Simulation summary

At the PBE+U level, cubic Cs2NaFeCl6 shows an average volume per atom of 29.3 A^3/atom. Measurements on it find a volume of 27.64 Å³/atom (300 K, diffraction).
At the HSEsol level, MnIrSn in F-43m shows an E_f of -0.35 eV atom⁻¹.
At the SCAN level, sulvanite Cu3VS4 in P-43m (remark: without LO-TO splitting) shows a highest-frequency Γ mode without LO–TO splitting of 455 1/cm.
According to AM05, RbInS2 in C2/c has an average volume per atom of 30.2 A^3/atom. In experiments on RbInS2 (C2/c), the volume is 29.33 Å³/atom (diffraction).
According to DD-RSH-CAM, Sm2O3 in C2/m (with r2SCAN cell and atomic positions) (remark: 4f levels left out) has a calculated energy gap of 6.47 eV. In experiments on Sm2O3 (B-form, C2/m), the optical gap is 5.04 eV (film, 298 K, UV absorption edge).
According to rev-vdW-DF2, Tl-2212 (Tl2Ba2CaCu2O8) has a longitudinal sound speed of 4.59 km/s, a shear-wave speed of 2.55 km/s and a Debye temperature (ΘD) of 343 K. In the lab, it shows a Debye temperature of 260 K (calorimetric).
At the optB88-vdW level, orthorhombic NdFeO3 shows an E_f of -2.64 eV atom⁻¹. Experimentally, it has a formation enthalpy of -1360 kJ/mol (compiled experimental thermochemistry).
At the LDA level, NdB4 in P4/mbm shows a lattice parameter along the a axis of 7.139 angstrom and a unit-cell parameter c of 4.058 angstrom. Measurements on NdB4 (P4/mbm) find a = 7.219, c = 4.102 Å (tetragonal).
At the HSEsol level, Cu6Sn5 in C2/c shows a bulk modulus B of 96 GPa. In the lab, Cu6Sn5 (C2/c) shows a bulk modulus of 84.4 GPa (ultrasonic pulse-echo).
According to r²SCAN+rVV10, Ba2SmInSe5 in Cmc21 has an average volume per atom of 30.1 A^3/atom. In the lab, Ba2SmInSe5 (Cmc21) shows a volume of 29.67 Å³/atom (153 K, diffraction).
According to r²SCAN+D3, hardystonite (Ca2ZnSi2O7) has a static dielectric constant κ of 10.3. When Ca2ZnSi2O7 (P-421m) is measured, the static permittivity is 11 (polycrystal, microwave measurement).
According to LAK, orthorhombic GdScO3 has a lattice parameter along the a axis of 5.796 angstrom, a b lattice parameter of 8.009 angstrom and a unit-cell parameter c of 5.526 angstrom. When GdScO3 (Pnma) is measured, a = 5.481, c = 7.929 Å (orthorhombic perovskite, Pbnm setting, on the paper's own axes).
According to AM05, Heusler Pd2ZrAl in Fm-3m has an average volume per atom of 16.2 A^3/atom.
According to r²SCAN+rVV10, chalcopyrite ZnSiAs2 in I-42d has an energy of cohesion of 3.42 eV atom⁻¹.
According to revPBE+D3, hambergite (Be2(BO3)(OH)) has a lattice parameter along the a axis of 4.451 angstrom, a b lattice parameter of 9.715 angstrom and a unit-cell parameter c of 12.074 angstrom. In the lab, it shows a = 4.43, b = 9.776, c = 12.194 Å (diffraction, on the paper's own axes).
At the PBE0 level, CdSb in Pbca shows an E_f of -0.12 eV atom⁻¹. In the lab, it shows a formation enthalpy of -15.1 kJ/mol (298 K).
At the r²SCAN+D3 level, Na2Ti6O13 in C2/m shows a lattice parameter along the a axis of 15.005 angstrom, a b lattice parameter of 3.718 angstrom, a unit-cell parameter c of 9.180 angstrom and an interaxial angle β of 98.80 deg.
At the PBE level, zinc blende GaP shows an E_f of -0.43 eV atom⁻¹. Experiment gives it a formation enthalpy of -24.8 kcal/mol (sphalerite, 298 K, from cell with red phosphorus, emf).
According to DD-r²SCANH with spin-orbit coupling, Y3Al5O12 garnet (with r2SCAN cell and atomic positions) has a calculated direct band gap of 7.77 eV. When it is measured, the band gap is 8.0 eV.
At the rev-vdW-DF2 level, tetragonal BiOI in P4/nmm shows an E_f of -1.05 eV atom⁻¹.
At the RPBE level, RbAg2SbS4 in P3221 (remark: it relaxed far from the starting structure) shows a lattice parameter along the a axis of 6.843 angstrom and a unit-cell parameter c of 19.542 angstrom. Experiment gives it a = 6.63, c = 16.7 Å (diffraction).
At the r²SCAN, harmonic level, Ag2WO4 in Pnn2 shows a highest zone-centre mode frequency (LO/TO splitting included) of 895 1/cm.
According to revPBE+D3, Tl2S in R3 has an E_f of -0.36 eV atom⁻¹. Experimentally, Tl2S (anti-CdI2 type) has a formation enthalpy of -97 kJ/mol, or -0.335 eV/atom.
At the r2SCAN level, Heusler Co2FeSi shows a magnetization M of 1.50 μB per atom. In the lab, it shows a saturation moment per atom of 1.492 μB (L2_1 Heusler, 5 K, SQUID magnetometry).
At the r²SCANh level, rock salt CaO shows a TO phonon wavenumber at the Brillouin zone centre of 289 1/cm. Experiment gives it a zone-centre TO phonon of 300 cm⁻¹ (infrared).
At the r²SCANh level, chalcopyrite AgInTe2 (at the r2SCAN+rVV10 geometry) shows a calculated direct band gap of 1.07 eV. Experimentally, it has a smallest direct gap of 1.12 eV (300 K, absorption).
At the optB86b-vdW level, Cs2MgGe3Se8 in P212121 shows an average volume per atom of 30.8 A^3/atom. In the lab, Cs2MgGe3Se8 (P212121) shows a volume of 30.95 Å³/atom (293 K, diffraction).
At the PBE level, CsNO3 in P31 shows an E_f of -1.01 eV atom⁻¹. In experiments on it, the formation enthalpy is -506.1 kJ/mol (298.15 K, National Bureau of Standards evaluation of thermochemical measurements).
At the HSE06+D3 level, zinc blende CdTe shows a calculated direct band gap of 1.69 eV. In experiments on it, the band gap is 1.44 eV (cubic, direct).
According to PBEsol, at 300 K with vibrations, on the crystal relaxed again in that, α-Sr3(PO4)2 has an average volume per atom of 12.9 A^3/atom. When it is measured, the volume is 12.76 Å³/atom (diffraction).
At the LDA level, K2AgIn3Se6 in C2/c shows an E_f of -0.72 eV atom⁻¹.
At the PBEsol level, AuBe5-type ZrNi5 shows a lattice parameter along the a axis of 6.607 angstrom. As measured, ZrNi5 (F-43m) has a = 6.707 Å (AuBe5 type, powder).